Simulation summary

- In₄Sb₂S₉ (space group P2₁/m, #11): DFT-r2SCAN heat of formation -0.5 eV/atom
- Zr₂CuSi₄(1 7 0) (space group Cmcm, #63): DFT-r2SCAN surface energy γ 1.7 J m⁻²
- CsErSiS₄ (space group P2₁2₁2₁, #19): HSEsol (remark: 4f moments left out) total magnetic moment per atom 0.0 Bohr magnetons per atom
- MgBe₂N₂ (space group P-3m1, #164): DFT-r2SCAN total magnetic moment per atom 0.0 Bohr magnetons per atom
- KYP4O12 (space group C2/c): DFT-HSE06 calculated energy band gap 7.6 eV
- Rb₃Ag₂F₆ (space group C2/c, #15): DFT-r2SCAN volume per atom 19 Å3/atom
- KNa₂GaO₃ (space group Pnma, #62): r²SCANh total magnetic moment per atom 0.0 Bohr magnetons per atom
- double perovskite Ca₂AlNbO₆: DFT-r2SCAN volume per atom 11 Å3/atom
- scheelite-type ZrSiO₄: r²SCAN+rVV10 heat of formation -3.4 eV/atom; vs experimental value: ZrSiO4 (phase not stated): formation enthalpy = -2024 kJ/mol (single crystal, 298.15 K, derived from oxide decomposition equilibrium)
- phoenicochroite (Pb₂CrO₅): G0W0 from r²SCAN, with spin-orbit coupling where it matters, averaged at 300 K, over all directions average hole effective mass (G0W0) 2.30 m0
- B2 NiAl (space group Pm-3m), (110) surface, no spin: DFT-r2SCAN workfunction 4.8 eV; vs experimental value: work function = 4.81 eV (CsCl structure (B2), (110) face, photoemission low-energy cutoff)
- Rb₂NdAs₅O₁₅ (space group Cc, #9): DFT-r2SCAN heat of formation -1.7 eV/atom
- TbPdCu₄ (space group F-43m, #216): linear response in PBEsol λ 0.32
- TiTc (space group Pm-3m): DFT-r2SCAN total magnetic moment per atom 0.0 Bohr magnetons per atom
- Er₅HgTl₃(30-34) (space group P6₃/mcm, #193): DFT-r2SCAN workfunction 3.5 eV
- HgCd₂S₃ (space group Fdd2, #43): r²SCANh volume per atom 25 Å3/atom